First-principles data

compound	symmetry	system	expt.	theory	remark	atomic volume [Å³ per atom]
NaBeSb	P6_3/mmc	(0001) biaxial strain, ε = -2.4%	unstrained NaBeSb (P63/mmc): volume 23.10 Å³/atom (diffraction)	PBEsol+D3	-	21
ZrMoN2	R-3m	at p = 10 GPa	-	r²SCAN	-	11
TiPtS2Se2	C2/m	-	-	PBE+D3(BJ)	-	19
SnGeSi2O8	P2/m	+1.2% biaxial strain in the (001) plane	-	rigid-ion Morse (force field)	-	10
CoPt	Imm2	-	CoPt (P4/mmm): volume 13.34 Å³/atom (diffraction)	GGA-PBEsol	-	13
Mg2Ag3VO6	Fddd	-	-	PBE+U	-	12
Cd3SSeTe	Imm2	+1% biaxial strain in the (001) plane	-	PET-OMAD-S (machine-learned potential)	-	29
BiSbSeTe2	R3m	-	-	PBE+D3(BJ)	-	31
TiTaAl6	P4/mmm	-	-	PET-OMat-S (machine-learned potential)	-	16
ordered ZrS1.75Se0.25	R3m	-	-	GGA-PBE	-	24
ordered InSe0.5S0.5	P3m1	at p = 4.5 GPa	-	r2SCAN+rVV10	-	25
Cs2PbSnCl6	P4/mmm	-	-	GGA-PBEsol	-	35
ordered InP0.25Sb0.5As0.25	Pm	-	-	PBEsol+D3(BJ)	-	30
NbW2Si6	C222	-	-	GGA-PBE	-	14
B3As2Sb	P3m1	-1.6% [0001] uniaxial strain	-	GGA-PBE	-	15
V3MoO6	R3	+1.2% [0001] uniaxial strain	-	PET-OMat-S (machine-learned potential)	doubtful: it relaxed to a cell whose proportions differ from the given one's by over 8%	11